Simulation summary

Pd₂GaAl₂ in C2/m was studied in PBEsol, where its volume equals 15.8 Å³/atom.
Within r2SCAN, TiGeO₄ in Cmmm (at p = 15 GPa) is found to have a volume of 9.4 Å³/atom.
LaAlGa₂ in P-3m1 was studied in PET-MAD-S 1.6 (machine-learned potential), where its volume equals 23.0 Å³/atom.
CsYSe₂ in R3m was studied in PBEsol, where its volume equals 31.2 Å³/atom.
Within LDA, CsGaPH in P3m1 is found to have a volume of 21.6 Å³/atom.
Within r2SCAN, V₂Fe in P-3m1 (at p = 5 GPa) is found to have a volume of 11.7 Å³/atom.
MgCdPd₃Si in R3m (under uniaxial strain of -1.6% in the [1-100] direction) was studied in MACE-MPA-0 (machine-learned potential), where its volume equals 16.4 Å³/atom.
Within MS-B86bl, TiAgZnGa in Pmmm is found to have a volume of 15.8 Å³/atom.
Within PET-OMat-S (machine-learned potential), SrSbBiO₆ in P312 (under uniaxial strain of +1.5% in the [11-20] direction) is found to have a volume of 16.0 Å³/atom.
Al2PAsO8 in Cmmm was studied in PBEsol, where its volume equals 8.6 Å³/atom.
Within LDA, Al2AsSb in Pmm2 is found to have a volume of 25.2 Å³/atom.
Y₂Ni₂Ga in Immm (ε_biax = +1.5% in the (001) plane) was studied in PET-OMat-S (machine-learned potential), where its volume equals 18.8 Å³/atom.
Within HSE06, Nb₂PtPd in P4/mmm is found to have a volume of 15.9 Å³/atom.
Within HSE06, InAs in Cmc2₁ is found to have a volume of 28.5 Å³/atom. As measured, InAs (F-43m) has a volume of 27.79 Å³/atom (diffraction).
Within r2SCAN+rVV10, NbMo2Se2Te4 in P3m1 (-3% biaxial strain in the (0001) plane) is found to have a volume of 24.0 Å³/atom.
Cs₂AsCl₅ in I4mm was studied in PBEsol, where its volume equals 33.7 Å³/atom.
V5Mo2 in I4/mmm was studied in OFR2, where its volume equals 13.7 Å³/atom.
rock-salt CaSe in Fm-3m (+1.5% uniaxial strain along [111]) was studied in PET-OMat-S (machine-learned potential), where its volume equals 26.8 Å³/atom.
SrThCl6 in R-3 was studied in PBEsol, where its volume equals 32.1 Å³/atom.
ZrIr2Ni in P4/mmm was studied in BEEF-vdW, where its volume equals 15.1 Å³/atom.
Within LDA, CaCo₂Si₂ in I4/mmm is found to have a volume of 14.2 Å³/atom.
Within PET-OMAD-S (machine-learned potential), TaNO in C2/m (ε_biax = -2.4% in the (100) plane) is found to have a volume of 13.1 Å³/atom. As measured, unstrained TaNO (C2/m) has a volume of 13.51 Å³/atom (diffraction).
SbOCl2Br in C2/m was studied in rVV10, where its volume equals 24.1 Å³/atom.
Within r2SCAN, SrZnC₂O₆ in R-3 is found to have a volume of 11.6 Å³/atom.
Within PBEsol, YAlO3 in Pnma (at 6 GPa) is found to have a volume of 9.8 Å³/atom. In experiments on YAlO3 (P63/mmc) at ambient pressure, the volume is 12.34 Å³/atom (diffraction).
B3 AgBr was studied in GFN1-xTB (tight binding), where its volume equals 31.6 Å³/atom. Experiment gives AgBr (Fm-3m) a volume of 24.07 Å³/atom (diffraction).
Within PBEsol, LaMoN₃ in Pmc2₁ (remark: doubtful: it relaxed to a cell whose proportions differ from the given one's by over 8%) is found to have a volume of 12.8 Å³/atom.
YZn2Al in Amm2 was studied in r2SCAN+SOC, where its volume equals 18.5 Å³/atom.
Within HSE06, TaV2SiC4 in P3m1 (-1% biaxial strain in the (10-10) plane) is found to have a volume of 11.5 Å³/atom.
Within r2SCAN, Gd3GaO in Pm-3m (-2.4% uniaxial strain along [001]) (remark: not the ground state) is found to have a volume of 21.4 Å³/atom.
Sr₄Bi₂O in I4/mmm was studied in HSE06, where its volume equals 31.6 Å³/atom.
Within PBEsol, CsRbO in F-43m is found to have a volume of 27.3 Å³/atom.